Within PBE, the scandium indium nitride Sc6InN7 [Immm] (-3% [010] uniaxial strain) (remark: doubtful: the gap is so narrow that the bands may be inverted) is found to have a hole eff. mass (directional harmonic avg.) of 0.416 mₑ.

Within LDA, the tungsten rhenium tin telluride WRe2SnTe8 [Pm] (at 4 GPa) is found to have a calculated band-gap energy of 0.00 eV.

CdAs [Pbca] was studied in PET-OMAD-S (machine-learned potential), where its shear modulus (VRH average) equals 18.93 GPa and its VRH Young's modulus equals 51.18 GPa.

Within PBEsol, rock-salt LiCl [Fm-3m] ((111) biaxial strain, ε = +1%) (remark: without LO-TO splitting) is found to have an ω_max(Γ) of 199 cm^-1. As measured, LiCl (Fm-3m) has a highest zone-centre phonon of 201 cm⁻¹ (film, far-infrared transmission).

Within PBE, a sheet of HfZrS4 (+3% biaxial strain in its plane) is found to have a CBM depth below vacuum of 5.30 eV.

LaOBiSe2 [P4/nmm] was studied in r²SCAN+rVV10, where its calculated band-gap energy equals 1.00 eV.

Pb2ZrNbO6 [P4/mmm] (+1% uniaxial strain along [001]) was studied in PBEsol, where its lattice parameter a equals 4.076 Å, its unit-cell edge length c equals 8.246 Å, its ρ equals 8.417 g/cm^3, its mean NN distance equals 2.197 Å, its minimum first-shell coordination distance d_min of O equals 2.004 Å and its longest O bond length in the first coordination shell equals 2.119 Å.

Within PBEsol, NaCl-type CsBr (at 1 GPa) is found to have a static dielectric constant of 5.2. As measured, CsBr (Pm-3m) at ambient pressure has a static permittivity of 6.67.

MgCd2SeTe2 [P3m1] (-1.6% [1-100] uniaxial strain) was studied in PBEsol (remark: without LO-TO splitting), where its ω_max(Γ) equals 247 cm^-1.

SnGe4Te5 [Cm] ((001) biaxial strain, ε = +2.4%) was studied in PBE, where its hole eff. mass (directional harmonic avg.) equals 0.125 mₑ, its strain-induced change in total energy equals 7.342 meV per atom and its mean biaxial stress (tension positive) equals 1.454 GPa.

TlAlPAs [Pmm2] (on the lattice of InAlPAs) was studied in PBEsol (remark: without LO-TO splitting), where its ω_max(Γ) equals 420 cm^-1.

intermetallic Co4Pt3Pd [Pmmm] (at 16 GPa) was studied in revTPSS, where its magnetization M equals 1.09 μB/atom.

Within PBE+D3(BJ), 3R-NbS2 [R3m] is found to have a DOS within ~0.2 eV of EF of 0.859 states/eV per atom, a mean magnitude of the group velocity on the Fermi surface of 2.483 10⁵ m/s, an intraband plasma frequency ωp (isotropic average) of 3.140 eV, an in-plane Drude plasma frequency of 3.628 eV, an orientationally averaged ρλ figure of merit of 14.76 10⁻¹⁶ Ω m² and a basal-plane resistivity scaling figure of merit (ρ0λ) of 10.52 10⁻¹⁶ Ω m².

ScLuO3 [P3m1] (+1.6% biaxial strain in the (0001) plane) was studied in GW (G0W0@PBE) (remark: doubtful), where its calculated direct gap Eg,dir equals 4.506 eV.

orthorhombic BaTiO3 ((100) biaxial strain, ε = +2%) was studied in PBEsol, where its calculated band-gap energy equals 2.32 eV. When BaTiO3 (perovskite) is measured, the band gap is 3.2 eV (approximate, undoped).

Within PBEsol, orthorhombic BaH2 (-1.2% [100] uniaxial strain) is found to have a static dielectric constant of 10.6.

Within PBEsol, the manganese nitride Mn4N [Pm-3m] (remark: doubtful) is found to have a volume of 10.0 Å^3/atom. When Mn4N (Pm-3m) is measured, the volume is 11.57 Å³/atom (diffraction).

Within HSE06@PBE, a sheet of BiSbS3 (remark: doubtful) is found to have a CBM depth below vacuum of 4.96 eV.

Within MACE-MPA-0 (machine-learned potential), GaAlAsSb [P3m1] is found to have a volume of 26.6 Å^3/atom.

Within r2SCAN, Bi3SbSe3Te3 [Cm] (+3% biaxial strain in the (001) plane) is found to have a calculated direct gap Eg,dir of 0.768 eV.

Within HSE06, the cesium lanthanum chloride CsLaCl4 [R-3m] is found to have a calculated direct gap Eg,dir of 6.220 eV.

the hafnium zirconium titanium oxide HfZrTi2O8 [Pm] (-0.75% [010] uniaxial strain) was studied in PBEsol (remark: doubtful), where its CBM effective mass equals 1.85 mₑ.

Within PBEsol, Mg3HgSeSTe2 [P3m1] is found to have a volume of 29.0 Å^3/atom.

Within PBE+D3(BJ), the niobium platinum selenide NbPtSe4 [C2/m] is found to have a ρ of 7.834 g/cm^3, a mean NN distance of 2.558 Å, a lattice parameter a of 12.96 Å, a b-axis lattice constant of 3.607 Å, a unit-cell edge length c of 6.229 Å and a lattice angle β of the conventional cell of 118.5 degrees.